Relaxed structures from a DFT study of interstitial Pd in HfS2 (P-3m1)

They can include metastable forms and reference structures, such as a clean host or a free molecule. Learned potentials proposed many of the starting structures, and made any amorphous part.

A periodic cell (Hf18PdS36, charge +2), relaxed in r2SCAN+rVV10:
55
Lattice="10.8913 0 0 5.4457 9.4321 0 0 0 11.7602" pbc="T T T"
Hf 3.691 0.179 0.049
Hf 10.914 6.434 0.04
Hf 7.268 0.177 0.051
Hf 5.474 3.286 0.081
S 10.92 2.271 1.355
S 9.088 5.375 1.442
S 12.744 5.373 1.436
S 3.63 2.25 1.47
S 7.319 2.251 1.47
S 5.475 5.399 1.477
S 10.919 8.535 1.479
S 14.633 8.545 1.481
S 7.207 8.553 1.48
Pd 5.464 9.426 2.931
S 1.739 0.872 4.385
S 5.45 0.884 4.388
S 9.168 0.86 4.388
S 3.623 4.042 4.425
S 7.278 4.04 4.426
S 10.896 4.015 4.389
S 9.05 7.163 4.397
S 12.742 7.161 4.394
S 5.452 7.146 4.513
Hf 5.45 2.984 5.827
Hf 10.897 6.128 5.786
Hf 9.103 9.237 5.816
Hf 12.679 9.234 5.811
Hf 1.804 3.027 5.871
Hf 9.099 3.035 5.872
Hf 3.629 6.101 5.897
Hf 7.265 6.103 5.896
Hf 5.443 9.225 6.038
S 3.606 1.901 7.225
S 7.293 1.896 7.223
S 10.897 8.213 7.248
S 10.897 1.955 7.319
S 5.449 5.04 7.313
S 9.12 5.081 7.295
S 12.674 5.082 7.291
S 7.323 8.219 7.33
S 14.471 8.22 7.33
S 1.899 1.193 10.292
S 9.049 1.195 10.299
S 3.696 4.334 10.335
S 7.25 4.334 10.333
S 10.923 4.376 10.317
S 5.473 7.461 10.306
S 5.474 1.201 10.377
S 9.074 7.518 10.399
S 12.762 7.512 10.403
Hf 10.929 0.184 11.592
Hf 9.106 3.311 11.733
Hf 12.742 3.303 11.728
Hf 7.271 6.381 11.755
Hf 14.564 6.384 11.755

A periodic cell (Hf18PdS36, charge +2, atomic moments summing to 1.7 μB), relaxed in r2SCAN+rVV10:
55
Lattice="10.8913 0 0 5.4457 9.4321 0 0 0 11.7602" pbc="T T T"
Hf 3.69 0.004 0.009
Hf 7.261 0.005 0.011
Hf 9.063 3.143 0.012
Hf 1.871 3.15 0.011
Hf 3.658 6.244 0.012
Hf 7.28 6.239 0.008
Hf 10.915 6.275 0.047
Hf 5.47 3.13 0.081
S 10.915 2.031 1.433
S 7.241 8.393 1.429
S 14.589 8.391 1.436
S 3.64 2.07 1.474
S 7.303 2.069 1.479
S 5.472 5.245 1.477
S 9.088 5.218 1.458
S 12.74 5.221 1.462
S 10.917 8.381 1.462
Pd 5.462 9.424 2.932
S 1.78 1.022 4.43
S 5.456 1.034 4.403
S 9.129 1.022 4.436
S 3.628 4.193 4.405
S 7.282 4.193 4.408
S 10.899 4.169 4.388
S 9.066 7.344 4.391
S 12.731 7.344 4.391
S 5.454 7.383 4.432
Hf 5.455 3.139 5.819
Hf 10.903 6.283 5.785
Hf 9.092 3.175 5.857
Hf 12.711 3.17 5.855
Hf 7.304 6.268 5.855
Hf 14.498 6.266 5.856
Hf 9.111 9.413 5.855
Hf 12.682 9.41 5.857
Hf 5.447 9.425 6.056
S 5.451 5.248 7.249
S 3.626 2.089 7.252
S 7.281 2.086 7.253
S 10.903 2.138 7.331
S 9.107 5.25 7.278
S 12.692 5.248 7.274
S 7.311 8.36 7.326
S 10.899 8.354 7.274
S 14.491 8.357 7.329
S 1.88 1.057 10.299
S 9.059 1.055 10.297
S 7.264 4.165 10.347
S 5.468 7.275 10.297
S 5.472 1.06 10.352
S 3.68 4.165 10.353
S 10.915 4.165 10.379
S 9.09 7.328 10.372
S 12.743 7.328 10.375
Hf 5.476 9.422 11.569

A periodic cell (Hf18PdS36, charge +4), relaxed in r2SCAN+rVV10:
55
Lattice="10.8913 0 0 5.4457 9.4321 0 0 0 11.7602" pbc="T T T"
Hf 3.688 0.052 0.04
Hf 7.249 0.052 0.042
Hf 1.885 3.168 0.04
Hf 9.03 3.163 0.037
Hf 7.256 6.243 0.038
Hf 3.661 6.249 0.054
Hf 10.903 6.295 0.118
Hf 5.457 3.152 0.157
S 10.901 1.989 1.462
S 3.622 2.091 1.531
S 7.304 2.091 1.533
S 9.058 5.233 1.49
S 12.741 5.235 1.502
S 5.467 5.279 1.534
S 10.903 8.422 1.494
S 7.164 8.457 1.451
S 14.642 8.456 1.476
Pd 10.894 0.021 2.932
S 10.876 4.192 4.332
S 9.038 7.38 4.334
S 12.72 7.38 4.335
S 1.7 1.018 4.389
S 9.176 1.017 4.413
S 5.44 1.055 4.369
S 3.596 4.237 4.362
S 7.284 4.235 4.377
S 5.439 7.484 4.403
Hf 5.434 3.181 5.749
Hf 10.886 6.318 5.713
Hf 9.089 3.229 5.83
Hf 12.679 3.222 5.814
Hf 7.311 6.307 5.829
Hf 14.456 6.301 5.825
Hf 9.096 9.423 5.822
Hf 12.65 9.421 5.825
Hf 10.869 0.027 6.16
S 3.589 2.115 7.176
S 7.27 2.109 7.185
S 5.429 5.302 7.178
S 9.103 5.289 7.244
S 12.66 5.285 7.231
S 10.88 8.373 7.235
S 10.891 2.207 7.335
S 7.324 8.382 7.331
S 14.445 8.374 7.334
S 1.894 1.097 10.291
S 9.019 1.092 10.292
S 5.451 7.264 10.292
S 5.462 1.098 10.393
S 3.683 4.186 10.399
S 7.237 4.183 10.385
S 9.07 7.366 10.44
S 10.91 4.169 10.451
S 12.75 7.36 10.452
Hf 0.026 0.011 11.464

A periodic cell (Hf18PdS36), relaxed in r2SCAN+rVV10:
55
Lattice="10.8913 0 0 5.4457 9.4321 0 0 0 11.7602" pbc="T T T"
Hf 3.613 0.007 0.049
Hf 1.81 3.13 0.041
Hf 0.011 0.01 0.062
S 7.257 2.123 1.365
S 3.749 2.171 1.426
S 10.764 2.194 1.436
S 5.467 5.226 1.363
S 9.053 5.229 1.366
S 12.703 5.246 1.436
S 7.277 8.227 1.439
S 10.894 8.38 1.438
S 14.517 8.383 1.445
Pd 1.796 1.046 2.163
S 12.71 7.336 4.442
S 5.431 1.042 4.465
S 9.098 1.04 4.463
S 3.618 4.179 4.468
S 7.264 4.19 4.45
S 10.913 4.18 4.469
S 5.451 7.355 4.467
S 9.079 7.356 4.47
S 1.821 1.048 4.565
Hf 7.264 0.001 5.87
Hf 5.452 3.146 5.891
Hf 9.078 3.146 5.887
Hf 3.633 6.285 5.874
Hf 7.265 6.283 5.889
Hf 10.897 6.288 5.874
Hf 12.71 3.17 5.965
Hf 9.104 9.419 5.96
Hf 16.311 9.416 5.958
S 7.265 2.088 7.313
S 5.443 5.242 7.315
S 9.084 5.241 7.313
S 12.711 5.269 7.339
S 10.921 8.369 7.335
S 14.499 8.368 7.335
S 3.651 2.104 7.357
S 10.878 2.103 7.354
S 7.264 8.366 7.351
S 7.261 4.198 10.218
S 1.814 1.046 10.345
S 5.434 1.013 10.303
S 9.094 1.01 10.309
S 3.595 4.202 10.302
S 10.922 4.2 10.296
S 12.705 7.338 10.323
S 5.423 7.375 10.31
S 9.095 7.366 10.297
Hf 7.259 6.276 11.648
Hf 7.257 0.005 11.747
Hf 5.452 3.147 11.657
Hf 9.062 3.147 11.651
Hf 3.633 6.286 11.746
Hf 10.878 6.283 11.741

A periodic cell (Hf18PdS36, charge +1, atomic moments summing to 0.9 μB), relaxed in r2SCAN+rVV10 with forces of up to 0.15 eV/Å left:
55
Lattice="10.8913 0 0 5.4457 9.4321 0 0 0 11.7602" pbc="T T T"
Hf 3.673 0.109 0.02
Hf 7.255 0.102 0.019
Hf 5.467 3.23 0.035
Hf 10.913 6.376 0.007
S 7.302 2.186 1.446
S 10.912 2.208 1.383
S 5.47 5.338 1.448
S 9.093 5.329 1.436
S 12.734 5.322 1.433
S 7.259 8.474 1.442
S 14.577 8.476 1.438
S 3.635 2.187 1.452
S 10.909 8.468 1.455
Pd 5.462 9.424 2.931
S 1.792 0.939 4.427
S 5.461 0.946 4.413
S 9.112 0.94 4.423
S 3.635 4.091 4.433
S 7.278 4.085 4.431
S 10.901 4.077 4.418
S 9.068 7.227 4.42
S 12.735 7.227 4.415
S 5.458 7.207 4.482
Hf 10.903 6.183 5.83
Hf 9.113 9.311 5.847
Hf 12.697 9.305 5.847
Hf 5.457 3.04 5.859
Hf 1.822 3.069 5.882
Hf 9.092 3.067 5.882
Hf 3.634 6.165 5.884
Hf 7.274 6.158 5.883
Hf 5.447 9.303 5.983
S 3.629 1.976 7.274
S 7.282 1.972 7.273
S 10.903 2.005 7.321
S 5.452 5.116 7.315
S 9.111 5.139 7.305
S 12.697 5.141 7.306
S 7.302 8.275 7.315
S 10.904 8.27 7.284
S 14.497 8.272 7.325
S 1.874 1.142 10.301
S 5.465 1.144 10.341
S 9.067 1.138 10.313
S 3.673 4.272 10.32
S 7.259 4.275 10.321
S 10.918 4.298 10.313
S 5.468 7.409 10.306
S 9.089 7.442 10.353
S 12.741 7.438 10.352
Hf 10.925 0.113 11.642
Hf 12.738 3.249 11.743
Hf 9.095 3.257 11.743
Hf 7.28 6.347 11.745
Hf 14.548 6.346 11.744

A periodic cell (Hf18PdS36, charge +3, atomic moments summing to 0.8 μB), relaxed in r2SCAN+rVV10:
55
Lattice="10.8913 0 0 5.4457 9.4321 0 0 0 11.7602" pbc="T T T"
Hf 3.69 0.108 0.045
Hf 7.248 0.107 0.046
Hf 9.059 3.23 0.006
Hf 12.752 3.237 0.004
Hf 3.66 6.312 0.024
Hf 7.255 6.302 0.02
Hf 5.46 3.214 0.114
Hf 10.902 6.359 0.077
S 10.904 2.117 1.409
S 3.618 2.167 1.498
S 7.305 2.164 1.501
S 5.462 5.334 1.507
S 9.067 5.3 1.467
S 12.736 5.302 1.471
S 7.177 8.506 1.465
S 10.906 8.472 1.491
S 14.627 8.495 1.475
Pd 10.894 0.02 2.932
S 1.715 0.977 4.39
S 5.436 1.002 4.378
S 9.164 0.966 4.4
S 10.879 4.138 4.359
S 3.603 4.171 4.394
S 7.274 4.172 4.399
S 9.036 7.307 4.367
S 12.724 7.303 4.368
S 5.436 7.356 4.455
Hf 5.437 3.117 5.789
Hf 9.086 3.17 5.846
Hf 12.681 3.161 5.842
Hf 10.882 6.257 5.752
Hf 9.093 9.366 5.822
Hf 12.652 9.363 5.821
Hf 7.279 6.241 5.861
Hf 14.482 6.234 5.863
Hf 5.425 9.384 6.108
S 3.59 2.043 7.202
S 7.279 2.036 7.203
S 5.434 5.206 7.248
S 10.88 8.325 7.245
S 10.886 2.119 7.329
S 9.101 5.217 7.269
S 12.659 5.218 7.263
S 7.316 8.332 7.332
S 14.449 8.33 7.334
S 1.893 1.141 10.293
S 9.024 1.14 10.293
S 5.456 7.354 10.298
S 5.461 1.146 10.382
S 3.683 4.254 10.364
S 7.24 4.254 10.357
S 10.906 4.268 10.381
S 9.06 7.436 10.421
S 12.75 7.43 10.425
Hf 10.916 0.09 11.517

A periodic cell (Hf36PdS72, charge +2, atomic moments summing to 1.7 μB), relaxed in r2SCAN+rVV10:
109
Lattice="10.8913 -6.2881 -5.8801 0 12.5762 -5.8801 10.8913 6.2881 5.8801" pbc="T T T"
Pd 10.89 6.288 -8.822
S 10.89 -2.121 -7.287
S 9.072 1.05 -7.311
S 12.708 1.05 -7.312
S 7.266 4.195 -7.327
S 10.89 4.239 -7.299
S 14.514 4.196 -7.328
S 5.446 7.334 -7.313
S 9.117 7.313 -7.301
S 12.664 7.313 -7.301
S 16.335 7.335 -7.313
S 3.608 10.494 -7.286
S 7.263 10.482 -7.311
S 10.89 10.473 -7.328
S 14.518 10.482 -7.311
S 18.173 10.494 -7.286
Hf 10.89 0 -5.88
Hf 9.036 3.125 -5.874
Hf 12.745 3.126 -5.874
Hf 7.225 6.263 -5.875
Hf 14.556 6.263 -5.876
Hf 5.445 9.432 -5.88
Hf 16.336 9.432 -5.88
Hf 9.079 9.475 -5.874
Hf 12.701 9.475 -5.874
Hf 10.89 6.287 -5.685
S 10.89 -4.239 -4.461
S 7.247 2.1 -4.451
S 10.891 2.12 -4.473
S 14.534 2.1 -4.452
S 5.442 5.227 -4.452
S 16.339 5.227 -4.452
S 7.281 8.37 -4.474
S 14.5 8.37 -4.474
S 9.086 11.536 -4.452
S 12.695 11.536 -4.452
S 1.772 11.551 -4.459
S 20.008 11.552 -4.459
S 9.073 -1.05 -4.448
S 12.708 -1.05 -4.449
S 9.041 5.221 -4.405
S 12.739 5.222 -4.406
S 3.627 8.383 -4.449
S 10.89 8.421 -4.404
S 18.154 8.383 -4.449
S 5.443 11.53 -4.447
S 16.337 11.529 -4.447
S 1.848 1.067 -1.475
S 19.932 1.067 -1.474
S 10.89 16.731 -1.476
S 5.447 1.061 -1.427
S 9.068 1.055 -1.445
S 12.714 1.055 -1.444
S 16.333 1.062 -1.427
S 3.643 4.188 -1.429
S 7.254 4.189 -1.428
S 10.89 4.193 -1.435
S 14.527 4.189 -1.428
S 18.138 4.188 -1.428
S 5.447 7.327 -1.445
S 9.076 7.336 -1.435
S 12.705 7.336 -1.435
S 16.333 7.327 -1.445
S 7.27 10.483 -1.445
S 10.891 10.487 -1.428
S 14.511 10.483 -1.445
S 9.086 13.616 -1.428
S 12.694 13.616 -1.428
Hf 3.665 0.025 -0.004
Hf 7.266 0.01 0.001
Hf 10.891 0.025 -0.027
Hf 14.515 0.01 0.002
Hf 18.116 0.025 -0.004
Hf 1.854 3.163 -0.006
Hf 5.466 3.156 0.029
Hf 9.08 3.153 0.001
Hf 12.701 3.153 0.001
Hf 16.314 3.156 0.03
Hf 19.927 3.162 -0.006
Hf 3.642 6.288 0
Hf 7.27 6.288 0
Hf 10.89 6.288 0
Hf 14.511 6.287 0.001
Hf 18.139 6.288 0.001
Hf 5.467 9.42 -0.028
Hf 9.08 9.423 0
Hf 12.701 9.423 0
Hf 16.314 9.42 -0.028
Hf 7.265 12.566 -0.001
Hf 10.89 12.551 0.028
Hf 14.515 12.566 -0.001
Hf 9.08 15.677 -0.005
Hf 12.701 15.677 -0.005
S 3.623 2.093 1.448
S 7.269 2.093 1.446
S 10.89 2.09 1.429
S 14.511 2.093 1.446
S 18.158 2.092 1.448
S 5.447 5.249 1.445
S 9.076 5.24 1.436
S 12.704 5.24 1.436
S 16.334 5.249 1.446
S 7.254 8.387 1.429
S 10.89 8.383 1.436
S 14.527 8.387 1.429
S 9.067 11.521 1.445
S 12.713 11.521 1.446
S 10.89 14.68 1.448
Hf 10.891 6.289 5.684

A periodic cell (Hf36PdS72, charge +4), relaxed in r2SCAN+rVV10:
109
Lattice="10.8913 -6.2881 -5.8801 0 12.5762 -5.8801 10.8913 6.2881 5.8801" pbc="T T T"
Pd 10.891 6.289 -8.82
S 7.257 4.187 -7.357
S 14.524 4.19 -7.362
S 10.892 10.483 -7.359
S 9.069 1.042 -7.313
S 12.709 1.041 -7.317
S 10.89 4.295 -7.322
S 5.44 7.337 -7.317
S 9.172 7.28 -7.33
S 12.61 7.281 -7.33
S 16.344 7.34 -7.32
S 7.258 10.489 -7.314
S 14.526 10.491 -7.313
S 10.889 -2.156 -7.24
S 3.575 10.516 -7.237
S 18.206 10.517 -7.236
Hf 10.891 0.001 -5.879
Hf 9.004 3.12 -5.893
Hf 12.778 3.12 -5.898
Hf 7.205 6.235 -5.898
Hf 14.579 6.237 -5.902
Hf 5.446 9.432 -5.879
Hf 16.337 9.433 -5.879
Hf 9.093 9.506 -5.896
Hf 12.691 9.507 -5.896
Hf 10.891 6.285 -5.604
S 7.244 2.112 -4.463
S 14.541 2.111 -4.471
S 10.892 2.157 -4.519
S 5.449 5.22 -4.467
S 16.334 5.218 -4.473
S 7.316 8.349 -4.522
S 14.467 8.348 -4.522
S 9.098 11.533 -4.465
S 12.683 11.532 -4.463
S 10.892 -4.293 -4.436
S 9.072 -1.04 -4.441
S 12.712 -1.04 -4.445
S 9.02 5.21 -4.407
S 12.764 5.21 -4.412
S 3.633 8.377 -4.445
S 10.893 8.446 -4.407
S 18.147 8.375 -4.445
S 5.451 11.527 -4.442
S 16.33 11.525 -4.439
S 1.719 11.586 -4.428
S 20.063 11.585 -4.428
S 1.87 1.079 -1.471
S 9.061 1.064 -1.457
S 12.723 1.065 -1.455
S 19.909 1.08 -1.467
S 5.454 7.313 -1.464
S 16.329 7.314 -1.455
S 7.285 10.486 -1.463
S 14.499 10.484 -1.456
S 10.889 16.708 -1.471
S 5.441 1.069 -1.412
S 16.339 1.071 -1.406
S 3.647 4.178 -1.416
S 7.252 4.185 -1.427
S 10.893 4.196 -1.439
S 14.531 4.187 -1.421
S 18.132 4.178 -1.408
S 9.08 7.335 -1.441
S 12.704 7.334 -1.438
S 10.892 10.492 -1.427
S 9.099 13.621 -1.415
S 12.684 13.621 -1.413
Hf 5.492 9.406 -0.061
Hf 16.291 9.405 -0.05
Hf 7.274 0.022 0.004
Hf 14.508 0.022 0.008
Hf 3.686 0.053 0.02
Hf 10.892 0.054 -0.049
Hf 18.095 0.052 0.023
Hf 1.886 3.169 0.015
Hf 9.088 3.165 0.001
Hf 12.695 3.164 0.005
Hf 19.896 3.17 0.019
Hf 3.657 6.289 -0.003
Hf 7.283 6.288 -0.002
Hf 10.891 6.289 0.001
Hf 14.499 6.289 0.004
Hf 18.125 6.288 0.005
Hf 9.087 9.413 -0.003
Hf 12.694 9.412 0.001
Hf 7.274 12.556 -0.006
Hf 14.508 12.556 -0.002
Hf 9.091 15.647 0.018
Hf 12.688 15.648 0.018
Hf 5.49 3.172 0.053
Hf 16.29 3.171 0.062
Hf 10.89 12.524 0.051
S 10.89 2.086 1.429
S 9.078 5.243 1.44
S 12.701 5.243 1.443
S 7.251 8.39 1.422
S 10.888 8.381 1.441
S 14.529 8.392 1.429
S 3.632 2.101 1.478
S 7.283 2.094 1.458
S 14.497 2.091 1.465
S 18.149 2.1 1.483
S 5.453 5.264 1.457
S 16.328 5.264 1.465
S 9.059 11.512 1.457
S 12.72 11.513 1.459
S 10.889 14.671 1.481
Hf 10.891 6.292 5.607

A periodic cell (Hf36PdS72), relaxed in r2SCAN+rVV10:
109
Lattice="10.8913 -6.2881 -5.8801 0 12.5762 -5.8801 10.8913 6.2881 5.8801" pbc="T T T"
Hf 10.909 6.3 -11.699
Pd 12.699 7.331 -9.596
S 10.922 -2.094 -7.328
S 9.078 1.056 -7.328
S 12.705 1.061 -7.312
S 7.263 4.195 -7.317
S 10.895 4.219 -7.28
S 14.514 4.219 -7.28
S 5.451 7.338 -7.328
S 9.1 7.331 -7.281
S 16.311 7.331 -7.281
S 3.645 10.511 -7.326
S 7.269 10.476 -7.312
S 10.909 10.464 -7.279
S 14.5 10.464 -7.279
S 18.141 10.476 -7.311
S 12.706 7.342 -7.183
Hf 10.887 -0.009 -5.893
Hf 9.072 3.135 -5.886
Hf 12.705 3.137 -5.858
Hf 7.25 6.292 -5.886
Hf 5.434 9.435 -5.893
Hf 9.067 9.438 -5.858
Hf 16.342 9.438 -5.858
Hf 12.704 -3.166 -5.82
Hf 10.862 6.273 -5.785
Hf 14.549 6.273 -5.786
Hf 12.705 9.466 -5.779
Hf 3.608 12.588 -5.82
S 9.06 -1.05 -4.485
S 7.254 2.094 -4.458
S 5.439 5.238 -4.458
S 3.62 8.373 -4.484
S 10.758 -4.111 -4.433
S 12.704 -1.042 -4.44
S 10.881 2.086 -4.447
S 14.528 2.086 -4.447
S 9.041 5.221 -4.419
S 12.706 5.223 -4.395
S 16.368 5.222 -4.418
S 7.245 8.383 -4.447
S 10.872 8.394 -4.392
S 14.538 8.393 -4.393
S 18.164 8.383 -4.446
S 1.814 11.372 -4.433
S 5.448 11.527 -4.44
S 9.069 11.542 -4.446
S 16.341 11.541 -4.445
S 19.962 11.527 -4.439
S 12.705 11.569 -4.415
S 7.281 4.208 -1.473
S 18.128 4.208 -1.473
S 12.704 13.6 -1.474
S 1.813 1.049 -1.413
S 5.426 1.02 -1.446
S 9.078 1.043 -1.447
S 12.705 1.045 -1.435
S 16.331 1.043 -1.446
S 19.983 1.02 -1.445
S 3.595 4.194 -1.447
S 10.896 4.198 -1.445
S 14.513 4.198 -1.446
S 5.441 7.345 -1.447
S 9.081 7.341 -1.445
S 12.704 7.337 -1.44
S 16.327 7.342 -1.446
S 7.256 10.484 -1.435
S 10.89 10.473 -1.446
S 14.519 10.473 -1.446
S 9.066 13.625 -1.446
S 10.872 16.799 -1.445
Hf 5.456 3.152 -0.093
Hf 19.953 3.152 -0.093
Hf 12.705 15.706 -0.092
Hf 7.252 0.008 -0.012
Hf 10.883 0.007 -0.004
Hf 14.526 0.007 -0.004
Hf 18.156 0.008 -0.011
Hf 9.078 3.145 -0.017
Hf 12.705 3.149 -0.012
Hf 16.33 3.146 -0.016
Hf 3.631 6.279 -0.012
Hf 7.262 6.293 -0.017
Hf 10.891 6.29 -0.007
Hf 14.518 6.29 -0.008
Hf 18.147 6.294 -0.018
Hf 5.446 9.425 -0.004
Hf 9.078 9.431 -0.011
Hf 12.705 9.431 -0.007
Hf 16.332 9.432 -0.012
Hf 7.267 12.58 -0.004
Hf 10.888 12.573 -0.017
Hf 14.522 12.573 -0.018
Hf 9.084 15.723 -0.011
S 7.263 2.111 1.396
S 10.889 2.103 1.423
S 14.52 2.103 1.423
S 18.145 2.111 1.396
S 3.759 2.175 1.447
S 5.457 5.237 1.396
S 9.072 5.239 1.416
S 12.705 5.241 1.426
S 16.337 5.24 1.416
S 7.264 8.382 1.423
S 10.89 8.384 1.427
S 14.52 8.385 1.427
S 9.079 11.526 1.423
S 12.705 11.531 1.415
S 10.899 14.661 1.397

A periodic cell (Hf36PdS72, charge +1, atomic moments summing to 0.9 μB), relaxed in r2SCAN+rVV10:
109
Lattice="10.8913 -6.2881 -5.8801 0 12.5762 -5.8801 10.8913 6.2881 5.8801" pbc="T T T"
Pd 10.891 6.289 -8.824
S 10.891 -2.074 -7.346
S 9.072 1.057 -7.303
S 12.71 1.057 -7.303
S 7.274 4.181 -7.307
S 14.507 4.18 -7.308
S 5.444 7.334 -7.315
S 9.106 7.31 -7.321
S 12.674 7.309 -7.324
S 16.338 7.334 -7.316
S 3.611 10.492 -7.289
S 7.26 10.478 -7.316
S 10.89 10.47 -7.332
S 14.522 10.479 -7.316
S 18.171 10.492 -7.287
S 10.891 4.155 -7.247
Hf 10.891 0 -5.881
Hf 7.236 6.263 -5.885
Hf 14.545 6.263 -5.887
Hf 5.445 9.432 -5.881
Hf 16.337 9.432 -5.881
Hf 9.082 9.45 -5.884
Hf 12.7 9.451 -5.886
Hf 9.065 3.12 -5.837
Hf 12.716 3.12 -5.837
Hf 10.89 6.258 -5.755
S 10.891 -4.154 -4.514
S 9.072 -1.057 -4.458
S 12.71 -1.057 -4.458
S 16.334 5.236 -4.451
S 7.278 8.373 -4.472
S 14.502 8.372 -4.474
S 9.083 11.525 -4.457
S 12.699 11.524 -4.458
S 7.24 2.084 -4.431
S 10.891 2.074 -4.415
S 14.542 2.084 -4.431
S 5.447 5.236 -4.449
S 9.05 5.236 -4.408
S 12.732 5.236 -4.409
S 3.63 8.386 -4.445
S 10.891 8.397 -4.432
S 18.151 8.386 -4.445
S 5.446 11.53 -4.446
S 16.336 11.529 -4.446
S 1.785 11.554 -4.44
S 19.999 11.555 -4.438
S 1.841 1.052 -1.473
S 19.941 1.052 -1.472
S 9.07 1.05 -1.442
S 12.712 1.05 -1.442
S 5.444 1.053 -1.431
S 16.339 1.053 -1.43
S 3.651 4.204 -1.449
S 7.26 4.192 -1.433
S 10.891 4.192 -1.435
S 14.521 4.191 -1.433
S 18.131 4.204 -1.449
S 5.45 7.334 -1.439
S 9.077 7.337 -1.435
S 12.705 7.337 -1.435
S 16.331 7.334 -1.439
S 7.264 10.483 -1.436
S 10.891 10.49 -1.426
S 14.517 10.482 -1.436
S 9.083 13.627 -1.423
S 12.699 13.626 -1.423
S 10.89 16.755 -1.449
Hf 3.654 0.025 0.005
Hf 7.264 0.005 -0.002
Hf 10.891 0.01 -0.023
Hf 14.517 0.004 -0.002
Hf 18.128 0.025 0.006
Hf 9.077 3.148 0
Hf 12.705 3.148 0
Hf 1.825 3.168 -0.043
Hf 5.454 3.155 0.009
Hf 16.328 3.155 0.01
Hf 19.957 3.168 -0.044
Hf 3.637 6.288 0
Hf 7.267 6.288 0
Hf 10.891 6.288 -0.001
Hf 14.514 6.288 0
Hf 18.144 6.288 0
Hf 5.454 9.421 -0.009
Hf 9.077 9.428 0
Hf 12.704 9.427 0
Hf 16.328 9.421 -0.008
Hf 7.264 12.572 0.002
Hf 10.891 12.566 0.024
Hf 14.517 12.571 0.002
Hf 9.082 15.701 0.005
Hf 12.7 15.701 0.003
S 3.616 2.107 1.427
S 7.264 2.094 1.436
S 10.891 2.086 1.426
S 14.518 2.093 1.436
S 18.166 2.108 1.428
S 5.45 5.242 1.439
S 9.078 5.239 1.435
S 12.704 5.239 1.435
S 16.332 5.242 1.439
S 7.261 8.384 1.433
S 10.89 8.383 1.435
S 14.521 8.384 1.433
S 9.07 11.526 1.442
S 12.712 11.526 1.442
S 10.891 14.683 1.452
Hf 10.892 6.319 5.754

A periodic cell (Hf36PdS72, charge +3, atomic moments summing to 0.8 μB), relaxed in r2SCAN+rVV10:
109
Lattice="10.8913 -6.2881 -5.8801 0 12.5762 -5.8801 10.8913 6.2881 5.8801" pbc="T T T"
Pd 10.891 6.288 -8.823
S 14.514 4.18 -7.353
S 12.601 7.276 -7.359
S 10.876 10.48 -7.351
S 10.893 -2.134 -7.273
S 9.071 1.046 -7.315
S 12.71 1.043 -7.315
S 7.263 4.195 -7.336
S 10.884 4.259 -7.311
S 5.441 7.332 -7.313
S 9.116 7.307 -7.292
S 16.347 7.339 -7.321
S 3.601 10.495 -7.283
S 7.261 10.485 -7.312
S 14.526 10.487 -7.32
S 18.213 10.512 -7.229
Hf 10.892 0 -5.881
Hf 9.021 3.12 -5.882
Hf 12.749 3.12 -5.883
Hf 14.568 6.236 -5.91
Hf 7.209 6.258 -5.873
Hf 5.445 9.432 -5.881
Hf 16.337 9.432 -5.88
Hf 9.076 9.484 -5.876
Hf 12.68 9.5 -5.91
Hf 10.87 6.281 -5.652
S 10.899 -4.258 -4.451
S 7.243 2.106 -4.461
S 10.889 2.134 -4.488
S 14.536 2.11 -4.462
S 5.439 5.217 -4.457
S 16.323 5.224 -4.471
S 7.289 8.37 -4.479
S 14.46 8.351 -4.531
S 9.095 11.541 -4.456
S 12.687 11.524 -4.471
S 1.775 11.556 -4.47
S 9.073 -1.043 -4.447
S 12.712 -1.046 -4.447
S 9.029 5.212 -4.4
S 12.747 5.223 -4.423
S 3.63 8.38 -4.45
S 10.898 8.428 -4.417
S 18.148 8.378 -4.441
S 5.45 11.532 -4.449
S 16.326 11.526 -4.439
S 20.072 11.588 -4.403
S 1.862 1.076 -1.482
S 9.065 1.066 -1.454
S 12.721 1.064 -1.454
S 19.926 1.064 -1.459
S 5.456 7.316 -1.454
S 16.327 7.317 -1.456
S 7.283 10.484 -1.454
S 14.5 10.48 -1.456
S 10.885 16.724 -1.465
S 5.452 1.071 -1.425
S 16.351 1.064 -1.41
S 3.649 4.182 -1.42
S 7.257 4.19 -1.425
S 10.892 4.197 -1.443
S 14.529 4.186 -1.427
S 18.137 4.178 -1.419
S 9.08 7.335 -1.441
S 12.7 7.333 -1.445
S 10.89 10.49 -1.428
S 9.096 13.628 -1.41
S 12.688 13.61 -1.426
Hf 3.681 0.03 -0.008
Hf 7.272 0.015 0.002
Hf 10.884 0.043 -0.047
Hf 14.511 0.021 -0.001
Hf 18.105 0.051 0.029
Hf 1.871 3.168 0.001
Hf 5.481 3.163 0.045
Hf 9.088 3.164 0.003
Hf 12.694 3.162 -0.001
Hf 16.302 3.169 0.047
Hf 19.924 3.167 0.002
Hf 3.65 6.289 0.002
Hf 7.283 6.287 0.004
Hf 10.891 6.288 -0.001
Hf 14.499 6.289 -0.004
Hf 18.133 6.287 -0.003
Hf 5.481 9.406 -0.047
Hf 9.088 9.414 0.001
Hf 12.695 9.412 -0.003
Hf 16.301 9.412 -0.046
Hf 10.899 12.534 0.047
Hf 7.272 12.555 0.001
Hf 14.511 12.561 -0.004
Hf 9.103 15.652 0.029
Hf 12.706 15.667 -0.006
S 10.892 2.086 1.428
S 9.082 5.243 1.444
S 12.702 5.242 1.44
S 7.253 8.39 1.427
S 10.891 8.378 1.441
S 14.526 8.387 1.425
S 3.628 2.093 1.455
S 7.282 2.096 1.455
S 14.499 2.092 1.454
S 18.16 2.108 1.472
S 5.455 5.259 1.455
S 16.327 5.26 1.452
S 9.062 11.513 1.453
S 12.719 11.51 1.453
S 10.907 14.672 1.47
Hf 10.912 6.294 5.65
